Calculated properties

Within DFT (PBEsol), ordered CaAs0.25P2.75 (space group P1) (-2% biaxial strain in the (100) plane) (remark: without LO-TO splitting) is found to have a highest Γ-point phonon frequency of 459 cm^-1.
SrS2 (space group I4/mcm) was studied in DFT-LDA, where its enthalpy of formation equals -1.74 eV/atom.
Within HSE06 hybrid DFT, zinc-blende AlP (space group F-43m) (-1% uniaxial strain along [110]) is found to have a calculated smallest valence-to-conduction band gap at the same k-point of 4.168 eV. Experimentally, unstrained AlP (F-43m) has a smallest direct gap of 3.6 eV (298 K, at zone centre).
Within HSE06+D3(BJ), PdSnTe4 (space group C2/m) is found to have a V/N of 26.5 Å3/atom.
Within r2SCAN meta-GGA, ZnScGaSeS2Te (space group P1) is found to have a static dielectric constant κ of 10.0.
Rh2FeSb (space group I4/mmm) was studied in r2SCAN meta-GGA, where its density ρ equals 10.71 g cm⁻³, its ⟨d_NN⟩ equals 2.723 Å, its lattice parameter a equals 4.030 Å, its unit cell dimension c equals 7.323 Å and its average distance from the Fe site to its 12 nearest neighbors equals 2.765 Å. Experiment gives Rh2FeSb (I4/mmm) a = 5.75 Å (tetragonally distorted Heusler, axis of the distorted Heusler cell).
RuRh3Al4 (space group P4/mmm) was studied in r2SCAN meta-GGA, where its lowest zone-center optical phonon frequency (negative if imaginary) equals 98.60 cm^-1.
MgGeN2 (space group P3m1) (-1% uniaxial strain along [0001]) was studied in PBEsol on HSE06 bands + spin-orbit coupling, where its μ_n (directional avg., T = 300 K) equals 619.0 cm²/Vs, its electron mobility along the stress direction at room temperature equals 510.9 cm²/Vs and its μ_n (⊥ stress, avg., 300 K) equals 673.0 cm²/Vs.
Within r²SCAN-L, Ta3Ir (space group Pm-3n) is found to have a V/N of 17.2 Å3/atom.
Mg2Pb3 (space group R-3m) was studied in HSE06 hybrid DFT (remark: doubtful), where its density of electronic states g(E) within roughly 0.2 eV on either side of the Fermi level equals 0.386 states/eV per atom.
Pb6SiO8 (space group F-43m) was studied in r2SCAN meta-GGA, where its V/N equals 20.1 Å3/atom.
Within DFT (PBEsol), Ir2Mg3 (space group P-3m1) is found to have a V/N of 17.9 Å3/atom.
Within DFT (PBEsol), NaMoIn2F6 (space group Fm-3m) is found to have a V/N of 15.7 Å3/atom.
GeSSe (space group Pmn21) was studied in r²SCAN+D3(BJ), where its V/N equals 21.3 Å3/atom.
KAuC2 (space group P42/mmc) (+2.4% biaxial strain in the (001) plane, other dimensions held) was studied in PET-OMat-S (machine-learned potential), where its strain energy per atom equals 17.60 meV atom⁻¹ and its mean in-plane stress σ_∥ (positive = tensile) equals 4.186 GPa.
YBi3O4Se2 (space group Amm2) (+0.5% biaxial strain in the (001) plane) was studied in r²SCAN+rVV10, where its strain energy per atom equals 0.588 meV atom⁻¹ and its mean in-plane stress σ_∥ (positive = tensile) equals 1.069 GPa.
BiSeBr (space group P2_1/m) (+1.12% shear strain between [010] and [100]) was studied in r²SCAN+D3(BJ), where its calculated smallest valence-to-conduction band gap at the same k-point equals 1.832 eV. Experimentally, BiSeBr (Pnma) has a smallest direct gap of 1.54 eV (film, room-temperature photoluminescence peak).
Within Stillinger-Weber (force field), CdHg5Te6 (space group P3m1) (-0.8% uniaxial strain along [0001]) is found to have a strain energy per atom of 0.326 meV atom⁻¹ and a uniaxial stress (+ tensile, − compressive) of -0.399 GPa.
ordered Ta0.5Nb0.5PtPd4 (space group C2/m) (+4.5% uniaxial strain along [100]) was studied in r²SCAN+SOC, where its density of electronic states g(E) within roughly 0.4 eV on either side of the Fermi level equals 0.586 states/eV per atom.
AlRh6Si4 (space group P-6m2) was studied in BLYP, where its V/N equals 14.9 Å3/atom.
Within HSEsol, NbRhCo4 (space group F-43m) is found to have a density of electronic states g(E) within roughly 0.2 eV on either side of the Fermi level of 0.553 states/eV per atom, a near-E_F spin polarization of -74.71 % and a largest on-site spin moment of 2.126 μB.
In4NP2As (space group P-4m2) was studied in r2SCAN meta-GGA (remark: without LO-TO splitting), where its highest Γ-point phonon frequency equals 404 cm^-1.
Within r2SCAN meta-GGA, ZrGe2N4 (space group R3m) is found to have a calculated smallest valence-to-conduction band gap at the same k-point of 1.295 eV.
CuAu-ordered Ga0.5Al0.5As was studied in r2SCAN meta-GGA, where its V/N equals 22.8 Å3/atom.